Simulation summary

| Compound | Symmetry | measured | Method | Volume [Å³/atom] |
|---|---|---|---|---|
| MnFe4Hg | Cmcm | - | r2SCAN | 14.0 |
| calcium ferrite-type CaAl2O4 | No. 62 | CaAl2O4 (P21/c): volume 12.73 Å³/atom (diffraction) | r2SCAN | 9.4 |
| Cs2ZnO2 | No. 139 | - | r2SCAN | 26.8 |
| bixbyite-type Zr2ON2 | No. 73 | - | r2SCAN | 13.0 |
| AgAl27Sn14Te14 | No. 1 | - | HSEsol | 29.5 |
| Mg5Hf3N2 | No. 164 | - | r2SCAN | 18.1 |
| BiSc3S6 | R3 | - | r2SCAN | 22.5 |
| Ba6Mn5V2O3(PO4)(P2O7)5 | No. 1 | - | r2SCAN+U | 13.3 |
| Hf3Rh2Pb2 | No. 139 | - | r2SCAN | 21.4 |
| HgCd3In5Ga3S16 | No. 160 | - | r2SCAN | 22.1 |
| ScAlHf3MoN6 | No. 5 | - | r2SCAN | 10.8 |
| Lu4Ni3Si3I | Pmm2 | - | r2SCAN | 19.8 |
| Cs2InGaF6 | No. 146 | - | r2SCAN | 20.6 |
| NiPd2Pt2 | No. 123 | - | r2SCAN | 14.3 |
| V2O3(SO4)2 | No. 14 | volume 13.47 Å³/atom (diffraction) | r2SCAN | 13.7 |
| Ba4Au2Sc2HfO8 | No. 139 | - | r2SCAN | 17.5 |
| Cs2AsSe2 | C2/m | - | HSE06+D3 | 36.8 |
| Hf2PS2 | No. 166 | - | r2SCAN+rVV10 | 20.4 |
| BeCd7SnSi7As12P4 | P1 | - | HSEsol | 22.5 |
| MgZr2TiN4 | No. 131 | - | r2SCAN | 11.0 |
| titanium(IV) oxide | No. 12 | TiO2 (P42/mnm): volume 10.41 Å³/atom (diffraction) | r2SCAN+U | 11.0 |
| LiLa2BiO6 | No. 14 | - | HSE06 | 13.7 |
| Yb2NiZnSn2 | No. 26 | - | r2SCAN | 21.4 |
| AlV2O4 | Pmma | AlV2O4 (Fd-3m): volume 9.82 Å³/atom (diffraction) | r2SCAN | 10.2 |
| γ′-divanadium pentoxide | No. 62 | V2O5 (Pmmn): volume 12.91 Å³/atom (diffraction) | r2SCAN+U | 13.8 |
| Cd4TaNb3O14 | No. 166 | - | r2SCAN | 12.7 |
| Ca6FeCrN6 | Amm2 | - | r2SCAN | 15.3 |
| Sr9Ag3Ir8O36 | No. 146 | - | r2SCAN | 15.0 |
| Zn5Re2N8 | No. 111 | - | r2SCAN | 12.7 |
| Ti9Ta7N24 | No. 148 | - | r2SCAN | 11.0 |
| Ag2As2O7 | No. 227 | - | r2SCAN | 10.4 |
| Na2Ca3(O2)4 | No. 15 | - | HSE06 | 12.6 |